According to r2SCAN+rVV10, ordered Mg0.25Zn0.75O (Cm, No. 8) has an aa component of the lattice thermal conductivity tensor at 300 K (BTE with r2SCAN force constants) of 26.51 W m⁻¹ K⁻¹, a κph(300 K) parallel to b from the Peierls–Boltzmann equation at the r²SCAN level of 31.41 W m⁻¹ K⁻¹, a lattice thermal conductivity κL in the c direction at 300 K from the phonon BTE with the r2SCAN functional of 25.63 W m⁻¹ K⁻¹, a Λ50 at 300 K (phonon BTE, r2SCAN) of 98.4 nm, a mean κ_lat at 300 K with no phonon–isotope scattering (r2SCAN phonon BTE) of 30.21 W m⁻¹ K⁻¹ and a proportion of heat-carrying phonon scattering due to four-phonon interactions in an r2SCAN BTE calculation at 300 K of 8.8 %. According to r²SCAN, CdZn3S4 (P-43m) has a formation enthalpy of -0.92 eV per atom. According to r2SCAN+DMFT at 600 K with a fixed double counting, paramagnetic, from the conductivity under 0.5 eV, Sc12Co6Sn (Im-3) has an effective plasma frequency ωp from the DMFT optical spectral weight below 0.5 eV of 3.14 eV. According to vdW-DF3-opt2, intermetallic ZnAl5 (P4/mmm, No. 123) has a cell volume per atom of 16.1 Å^3/atom. According to r²SCAN, the (021) face of intermetallic ZrRhCu (Cmcm, No. 63) has an E_vac − EF of 3.49 eV. At the r²SCAN level, strontium palladium oxide (SrPd3O4) (Pm-3n, No. 223) shows a calculated VBM–CBM gap of 0.00 eV. In the lab, it shows a band gap of 0.22 eV (cubic NaPt3O4-type, ceramic, transport measurements). At the r²SCAN level, titanium gallium carbide (Ti6Ga2C) (P-3m1, No. 164) shows a shear modulus of 75 GPa and a modulus of elasticity in tension of 188 GPa. At the r²SCAN level, zinc aluminum telluride (Zn3Al2Te6) (R3, No. 146) shows a mass per unit volume of 5.04 g/cc, a formation energy with respect to competing phases of 17 meV per atom and a cohesion energy of 2.84 eV per atom. At the r2SCAN+rVV10 level, the (211) surface of Th2Rh2Hg (P4/mbm) shows a surface energy γ of 1.45 J m-2. According to the bands' velocities (r2SCAN, with PBEsol's spin-orbit correction), lanthanum indium telluride (La2InTe) (Cmcm, No. 63) has an ωp (r2SCAN + SOC correction, if any) of 2.35 eV. According to r2SCAN+U, nickel manganese titanium oxide (NiMnTiO4) (P4322, No. 95) has a bulk elastic modulus of 170 GPa. At the r2SCAN+rVV10 level, PbPo (Fm-3m) shows a mass per unit volume of 9.54 g/cc, a formation energy with respect to competing phases of -143 meV per atom and a cohesion energy of 3.11 eV per atom. Experimentally, PbPo (Fm-3m) has a density of 9.6 g/cm³ (halite).